Computed values

Formula & Symmetry & Case & Functional & Remark & Result & lab value \\
\hline
BAs (boron arsenide) & Fm-3m & - & MACE-MPA-0 (machine-learned potential) & - & modulus of rigidity (Hill average) 81.63 GPa; Young's modulus (Voigt–Reuss–Hill average) 206.6 GPa; C11 283.2 GPa; C12 78.26 GPa; C44 70.08 GPa; isotropic Poisson ratio (VRH) 0.265 & BAs (cubic, F-43m): Young's modulus = 388 GPa (single crystal), Poisson's ratio = 0.22; BAs (zincblende, F-43m): shear modulus = 128 GPa (single crystal, averaged) \\
Sn$_3$Ge$_4$Te$_7$ & C2/m & +3% equibiaxial strain in (010) & r2SCAN & doubtful: the gap is so narrow that the bands may be crossed or inverted & calculated band gap E$_g$ 0.02 eV & - \\
Ag2TeO3 & Pma2 & - & r2SCAN+D3(BJ) & - & volume 14.6 Å^3/atom & Ag2TeO3 (P21/c): volume = 15.13 Å³/atom (diffraction) \\
TiSn$_2$Se$_6$ & C2/m & - & rev-vdW-DF2 & - & heat of formation -0.56 eV atom⁻¹ & - \\